SnGe$_{3}$ (R-3, rhombohedral), (11-20) surface, thickness t = 10.3 Å
functional: LDA
computed energy band gap: 0.00 eV

InSb$_{2}$S$_{4}$Cl (C2/m, monoclinic)
functional: r²SCAN+D3(BJ)
computed energy band gap: 1.78 eV
lab value: band gap = 1.8 eV (UV-vis diffuse reflectance)

ZrTi2MoZn2 (Cmmm)
functional: HSE
computed energy band gap: 0.00 eV

Ni$_{3}$Ge$_{2}$ (R-3m, rhombohedral), (0001) surface, thickness t = 12.2 Å
functional: SG4
computed energy band gap: 0.00 eV

CdGa$_{2}$GeO$_{6}$ (C2/c, monoclinic), (001) surface, thickness t = 5.2 Å
functional: PBEsol+D3(BJ)
computed energy band gap: 1.62 eV

BaZnAlSi$_{2}$ (I-4m2, tetragonal), (100) surface, thickness t = 6.7 Å
functional: HSE
computed energy band gap: 0.00 eV

Zn$_{2}$CdTe$_{3}$ (Cmc2$_{1}$, orthorhombic), (100) surface, thickness t = 6.6 Å
functional: GGA-PBEsol
computed energy band gap: 2.05 eV

BaMnFeAs$_{2}$ (I-4m2, tetragonal)
functional: HSE
computed energy band gap: 0.00 eV

Pt$_{8}$Sn (I4/mmm, tetragonal), (110) surface, thickness t = 11.8 Å
functional: HSE
computed energy band gap: 0.00 eV

ZrP2O6F2 (P-3m1)
functional: r²SCAN
computed energy band gap: 4.88 eV

Ba$_{2}$SiS$_{4}$ (Ama2, orthorhombic)
functional: LDA
computed energy band gap: 2.85 eV

Ti2Si (P63/mmc), (11-20) surface, 8.8 Å film
functional: LDA
computed energy band gap: 0.00 eV

BaHg$_{2}$Ga$_{3}$ (P6/mmm, hexagonal)
functional: HSE12s
computed energy band gap: 0.00 eV

Ta$_{2}$NiS$_{4}$ (P-3m1, trigonal), atomically thin sheet, 1 monolayer
functional: r²SCAN+rVV10
computed energy band gap: 0.00 eV

CoCu$_{8}$ (I4/mmm, tetragonal)
functional: LDA
computed energy band gap: 0.00 eV

Sr$_{2}$CrN$_{3}$ (P-1, triclinic), (001) surface, thickness t = 12.1 Å
functional: HSE
computed energy band gap: 2.27 eV

SnGe$_{2}$SiTe$_{8}$ (P-4, tetragonal)
functional: HSE
computed energy band gap: 0.69 eV

Sr$_{6}$Sb$_{3}$O$_{2}$, (101)-oriented film, ca. 15 Å thick, in the ordered crystal's own setting, outermost O sites occupied by N
functional: HSEsol
computed energy band gap: 0.00 eV

γ-BeCu, (110) surface, thickness t = 20.7 Å
functional: HSE
computed energy band gap: 0.00 eV

SrMgZn2Ge2 (P-3m1), (11-20) surface, 8.6 Å film
functional: GGA-PBEsol
computed energy band gap: 0.00 eV

AgSb$_{2}$F$_{12}$ (P-1, triclinic)
functional: r²SCAN+D4
computed energy band gap: 0.00 eV

NiAg$_{2}$Cu$_{4}$ (I4mm, tetragonal), (100) surface, thickness t = 5.5 Å
functional: HSE
computed energy band gap: 0.00 eV

TaNb$_{3}$W$_{5}$ (Imm2, orthorhombic)
functional: r²SCAN-L
computed energy band gap: 0.00 eV

Y2ScTe2 (P4/mbm)
functional: HSE12s
computed energy band gap: 0.00 eV

Ir$_{4}$CuGa$_{3}$ (I4/mmm, tetragonal), (100) surface, thickness t = 10.6 Å
functional: HISS
computed energy band gap: 0.00 eV

Al$_{4}$TeS$_{5}$ (Imm2, orthorhombic)
functional: PBE0
computed energy band gap: 4.21 eV

PtNi$_{2}$Ag$_{3}$O$_{6}$ (C2/m, monoclinic)
functional: r²SCAN
computed energy band gap: 0.00 eV

Hf$_{2}$ZrNiPd$_{3}$As$_{4}$ (Cm, monoclinic)
functional: HSE
computed energy band gap: 0.60 eV

Fe$_{16}$InGa (C2/m, monoclinic)
functional: PBEsol+DMFT
computed energy band gap: 0.00 eV

NbVB$_{2}$ (I4$_{1}$md, tetragonal)
functional: HSE
computed energy band gap: 0.00 eV

FeCo$_{4}$PdPt$_{5}$Cu (Pm, monoclinic)
functional: HISS
remark: doubtful: the cell isn't fully relaxed
computed energy band gap: 0.00 eV

Ba$_{2}$RhPdGa (P4/nmm, tetragonal), (101) surface, thickness t = 8.5 Å
functional: HSE12
computed energy band gap: 0.00 eV